First-principles data

PBEsol+D3 run on cubic HgCsCl3 finished: volume = 29 Å³ per atom [expt.: volume = 32.20 Å³/atom (diffraction)]
MACE-MPA-0 (machine-learned potential) run on Ti3Zr4N7 [No. 12] finished: volume = 11 Å³ per atom
LDA run on δ-WN [P-6m2] finished: volume = 10 Å³ per atom [expt.: volume = 10.23 Å³/atom (diffraction)]
PET-OMat-S (machine-learned potential) run on Ga2In3P5 [No. 160], +0.75% axial strain in the [11-20] direction finished: volume = 24 Å³ per atom
PBE+D3(BJ) run on Mo2SSe3 [No. 164], P-3m1 configuration, 20% heteroatomic pairs finished: volume = 19 Å³ per atom
rigid-ion Morse (force field) run on BaSrZr2O6 [Fm-3m], +0.8% biaxial strain in the (111) plane finished: volume = 15 Å³ per atom
PBE run on CrBrCl [P4/nmm] finished: volume = 23 Å³ per atom
MACE-MPA-0 (machine-learned potential) run on LiBaAs [P-6m2] finished: volume = 28 Å³ per atom
PET-OMAD-S (machine-learned potential) run on B2 AgMg finished: volume = 18 Å³ per atom [expt.: volume = 18.00 Å³/atom (diffraction)]
r2SCAN run on CoFe2Mn [No. 187] (remark: doubtful) finished: volume = 12 Å³ per atom
PBE run on NiBa3P2O [No. 123] finished: volume = 30 Å³ per atom
PET-OMAD-S (machine-learned potential) run on stannite copper zinc germanium selenide finished: volume = 21 Å³ per atom [expt.: volume = 21.73 Å³/atom (diffraction)]
PET-OMAD-S (machine-learned potential) run on GeSi13 [No. 160], under biaxial strain of -1% in the (0001) plane finished: volume = 20 Å³ per atom
PBEsol run on InSc2YN4 [No. 119] finished: volume = 12 Å³ per atom
PBEsol run on TiTaC2 [No. 123], +0.8% axial strain in the [100] direction finished: volume = 11 Å³ per atom
PBE+U run on EuPdGa3 [Cmcm] finished: volume = 20 Å³ per atom
PBE run on Hf2Co2Sn [P4/mbm] finished: volume = 17 Å³ per atom
rev-vdW-DF2 run on Sn4C3Ge [P3m1] finished: volume = 19 Å³ per atom
PBE run on Cu3CSe [No. 47], +0.5% axial strain in the [100] direction finished: volume = 14 Å³ per atom
r2SCAN run on ZrAl2MgO6 [No. 123] finished: volume = 9 Å³ per atom
r2SCAN run on In3P2Sb [P3m1] finished: volume = 29 Å³ per atom
PET-MAD-S 1.6+D3(BJ) (machine-learned potential) run on GaInS2 [No. 187] finished: volume = 24 Å³ per atom
PBEsol run on NbVO4 [No. 113], without spin polarization finished: volume = 11 Å³ per atom
PBEsol run on MoTaB4 [No. 47] finished: volume = 9 Å³ per atom
PET-OMAD-S (machine-learned potential) run on Al2GaInSb4 [No. 6] finished: volume = 30 Å³ per atom
r2SCAN+D3(BJ) run on NbWS4 [No. 187] finished: volume = 19 Å³ per atom
GFN1-xTB (tight binding) run on cubic titanium carbide finished: volume = 10 Å³ per atom [expt.: volume = 10.13 Å³/atom (diffraction)]
MACE-MPA-0 (machine-learned potential) run on Ni2GeSi [No. 26], +3% axial strain in the [001] direction finished: volume = 13 Å³ per atom
rSCAN run on rock-salt SiC [Fm-3m] finished: volume = 8 Å³ per atom [expt.: SiC (27-layer polytype, R3m): volume = 10.34 Å³/atom (diffraction)]
LDA run on Zr2TiSnS8 [C2/m], +1.6% biaxial strain in the (100) plane finished: volume = 21 Å³ per atom
GFN1-xTB (tight binding) run on Al2PAs [No. 156], under biaxial strain of -4.5% in the (11-20) plane finished: volume = 21 Å³ per atom
CHGNet 0.3.0 (machine-learned potential) run on Co4CdMgO8 [No. 216] finished: volume = 10 Å³ per atom